First-principles data

r2SCAN+rVV10 run on wz-AlN:Ca,Ti with 16.7% Ca and 16.7% Ti as percentages of all cation sites, (0001) film, +2% biaxial strain, one Al32Ca8Ti8N48 SQS (remark: not checked against measurements) finished: a-axis lattice constant = 3.315 angstrom, cell parameter c = 4.998 angstrom
r2SCAN+rVV10 run on 180° ferroelectric domain wall lying in the (11-20) plane of wurtzite Ga0.683Sc0.317N, armchair inversion domain boundary, single random configuration of 240 sites finished: single-domain lattice parameter a = 3.292 angstrom, single-domain lattice constant c = 5.196 angstrom
r2SCAN+rVV10 run on anatase TiO2 with 2 Bi for Ti and 1 O vacancy in 8 formula units, lowest arrangement found, stress-free, space group P-1, the ideal anatase cell's axes a ≤ b (remark: not checked against measurements; the anatase cell is probably only metastable) finished: a-axis lattice constant = 3.739 angstrom, unit-cell dimension b = 3.880 angstrom, unit-cell edge length c = 10.418 angstrom, unit-cell volume per formula unit (V/Z) = 37.65 Å3, maximum lattice angle deviation from 90° = 4.7 °
DFT (PBEsol) run on Ca2Pd3Ge (R-3m) finished: cell parameter a = 5.5655 angstrom, cell parameter along the c axis = 12.2344 angstrom; vs experimental value: a = 5.619, c = 12.167 Å (single crystal, single-crystal X-ray diffraction)
r2SCAN+rVV10 run on cubic rocksalt (B1) AlN with 4.17% chromium substitution on the cation sublattice, no applied stress, one SQS realization with cell contents Al46Cr2N48 (remark: not checked against measurements) finished: a-axis lattice constant = 4.040 angstrom
r2SCAN meta-GGA run on HfNi3 intermetallic (P63/mmc, hexagonal) finished: cell parameter a = 5.232 angstrom, cell parameter along the c axis = 4.245 angstrom
r2SCAN+rVV10 run on perovskite BaTiO3 with 2 Ga for Ti and 1 O vacancy in 8 formula units, lowest arrangement found, stress-free, space group P4mm, pseudocubic axes a ≤ b ≤ c (remark: not checked against measurements) finished: a-axis lattice constant = 3.949 angstrom, unit-cell dimension b = 3.949 angstrom, unit-cell edge length c = 4.098 angstrom, unit-cell volume per formula unit (V/Z) = 63.91 Å3, mean interoctahedral B–X–B bond angle = 173.3 °
DFT-LDA run on In-substituted wurtzite GaN (16.7% cation-site substitution), (0001) film, -2% biaxial strain, one Ga40In8N48 SQS (remark: not checked against measurements) finished: a-axis lattice constant = 3.146 angstrom, cell parameter c = 5.284 angstrom